Simulation summary

Calculations on rhombohedral Al₂SeS (space group R3m) (+2.4% biaxial strain in the (0001) plane) with PBE+D4 yield an average electron effective mass of 0.46 m₀.
With PET-MAD-S 1.6 (machine-learned potential), we obtain for monoclinic Y₄Sc₃InN₈ (space group P2/m) (-2% uniaxial strain along [001]) a cell volume per atom of 13.0 A^3/atom.
Calculations on rhombohedral ZrTiS₄ (space group R3̄m) with PBE yield a density of states within about 0.2 eV of the Fermi energy of 0.428 states/eV per atom.
With MACE-MPA-0 (machine-learned potential), we obtain for VWSi4 (space group F222) an incompressibility of 245 GPa.
With PBEsol, we obtain for cubic Al₄PAs₃ (space group P4̄3m) (-1% uniaxial strain along [001]) a cell volume per atom of 22.2 A^3/atom.
With PBEsol, we obtain for Ge3Pb5O8 (space group Imm2) a cell volume per atom of 17.8 A^3/atom.
Calculations on rhombohedral SrFe₂HfO₆ (space group R3) with r2SCAN yield an a-axis lattice constant of 5.380 Å, a unit-cell parameter c of 14.07 Å, a crystal density of 6.692 g cm⁻³, an average distance from each atom to its closest neighbor of 2.012 Å, a minimum distance from Sr to its nearest neighbors of 2.427 Å and a longest Sr–X distance (X = first-shell neighbor) of 2.653 Å.
Calculations on rhombohedral GaFeO₃ (space group R3̄) with PBE yield a calculated VBM–CBM gap of 0.97 eV. Experimentally, GaFeO3 (Pna21) has a band gap of 2.3 eV (approximate value).
With LDA, we obtain for chalcopyrite AgInSe2 (space group I-42d) a cell volume per atom of 26.7 A^3/atom. When it is measured, the volume is 27.27 Å³/atom (diffraction).
Calculations on orthorhombic FeCoPdNi (space group Pmmm) (+1.5% biaxial strain in the (100) plane) with r2SCAN yield a density of states within about 0.2 eV of the Fermi energy of 0.458 states/eV per atom, a spin polarization near the Fermi level of -40.57 % and a largest atomic spin magnetic moment of 3.125 μ_B.
With PBEsol, we obtain for tetragonal BiSc₂InN₄ (space group P4/mmm) (+2% biaxial strain in the (001) plane) a cell volume per atom of 13.3 A^3/atom.
Calculations on monoclinic Zn₆MoWN₈ (space group Pm) (+1.5% biaxial strain in the (010) plane, other dimensions held) with HSE06@PBE yield a calculated VBM–CBM gap of 3.64 eV.
With rev-vdW-DF2, we obtain for trigonal AlGaN₂ (space group P3m1) a cell volume per atom of 10.5 A^3/atom.
With PBEsol, we obtain for orthorhombic Sr₂ScNbO₆ (space group Amm2) (+1.5% biaxial strain in the (010) plane) an a-axis lattice constant of 8.185 Å, a lattice constant b of 5.666 Å, a unit-cell parameter c of 5.834 Å, a crystal density of 5.022 g cm⁻³, an average distance from each atom to its closest neighbor of 2.095 Å and a minimum distance from O to its nearest neighbors of 1.902 Å.
With RPBE, we obtain for Mn2CuZn (space group P4/mmm) (remark: not the ground state) a density of states within about 0.2 eV of the Fermi energy of 0.896 states/eV per atom, a ⟨v_F⟩ of 2.952 10⁵ m/s, a spin polarization near the Fermi level of -55.74 % and a largest atomic spin magnetic moment of 3.387 μ_B.
With PBE, we obtain for a 2D slab of GeSb₂Te₄ (+2% uniaxial strain along a shortest lattice vector) a calculated lowest direct band-gap energy E_dir of 0.426 eV.
Calculations on Cs2ClBr (space group C2/m) (+0.8% biaxial strain in the (001) plane) with PBE yield an average electron effective mass of 0.41 m₀.
With rev-vdW-DF2, we obtain for trigonal HfZrTiSe₆ (space group P3m1) (remark: doubtful) a density of states within about 0.2 eV of the Fermi energy of 0.154 states/eV per atom.
Calculations on monoclinic Al₄S₃Se₃ (space group P2/m) (+1.5% uniaxial strain along [100], other dimensions held) with PBEsol+D3(BJ) (remark: doubtful) yield a directionally averaged hole effective mass (harmonic mean) of 0.488 m₀.
With MACE-MPA-0 (machine-learned potential), we obtain for monoclinic Ge₂Sc₂SeTe₄ (space group Cm) (remark: without LO-TO splitting) a highest phonon wavenumber at q = 0 (without LO–TO splitting) of 196 cm-1.
With PBE, we obtain for cubic K₂TaAsO₆ (space group Fm3̄m) a ΔH_f of -1.93 eV per atom.
Calculations on Pb2HfNbO6 (space group P4/mmm) (-1.5% biaxial strain in the (001) plane) with PBEsol yield an a-axis lattice constant of 4.010 Å, a unit-cell parameter c of 8.238 Å, a crystal density of 9.800 g cm⁻³, an average distance from each atom to its closest neighbor of 2.176 Å, a minimum distance from Hf to its nearest neighbors of 2.005 Å and a longest Hf–X distance (X = first-shell neighbor) of 2.089 Å.
With PET-OMAD-S (machine-learned potential), we obtain for monoclinic Sn₄S₅Se₃ (space group Cm) (-1.5% biaxial strain in the (100) plane) a cell volume per atom of 23.6 A^3/atom.
Calculations on rhombohedral CoNiSi₄ (space group R3̄m) with LDA yield a density of states within about 0.2 eV of the Fermi energy of 0.173 states/eV per atom.
With PBE, we obtain for orthorhombic Ba₂TiPbO₆ (space group Amm2) (remark: doubtful) a directionally averaged hole effective mass (harmonic mean) of 1.325 m₀.
With PBE, we obtain for orthorhombic CuFeBr₄ (space group Cmmm) (remark: doubtful: it includes the strain energy of another functional's geometry) a ΔH_f of -0.44 eV per atom.
Calculations on cubic Li₃Ag (space group Fm3̄m) with PW91 yield an elastic constant C44 of 20.37 GPa and a polycrystalline Poisson's ratio ν (Hill average) of 0.364.
Calculations on monoclinic W₃MoSi₈ (space group P2/m) (+2.4% uniaxial strain along [001]) with PBEsol yield a cell volume per atom of 13.6 A^3/atom.
Calculations on HfZr3O8 (space group Pmm2) (+1.6% biaxial strain in the (100) plane, other dimensions held) with HSE06@PBE yield a calculated VBM–CBM gap of 6.12 eV.
With PBE, we obtain for rhombohedral Ca₆CoPdTi₂O₁₂ (space group R32) (remark: doubtful: it includes the strain energy of another functional's geometry) a ΔH_f of -2.69 eV per atom.
With rSCAN, we obtain for a 2D slab of C (remark: doubtful) a WF of 4.33 eV.
Calculations on tetragonal YPO₄ with PBE (remark: without LO-TO splitting) yield a highest phonon wavenumber at q = 0 (without LO–TO splitting) of 1007 cm-1. When YPO4 (I41/amd) is measured, the highest zone-centre phonon is 1058 cm⁻¹ (Raman).